| crystal | space group | theory | remark | result | observed |
|---|---|---|---|---|---|
| AlTi₂W | P4₂/mmc, tetragonal | HSE06 | - | density of states N(E) averaged over approximately E_F ± 0.2 eV 1.204 states/eV per atom | - |
| AuNi₇ | Fm3̄m, cubic | PBEsol | - | magnetization M 0.50 μB/atom | - |
| MoP | P63/mmc | r²SCAN | without LO-TO splitting | highest phonon wavenumber at q = 0 (without LO–TO splitting) 449 cm-1 | MoP (P-6m2): highest zone-centre phonon = 409 cm⁻¹ (single crystal, Raman at room temperature) |
| GeHg₂P₄Sn | I4̄, tetragonal | WC | - | formation energy from the elements 0.00 eV/atom | - |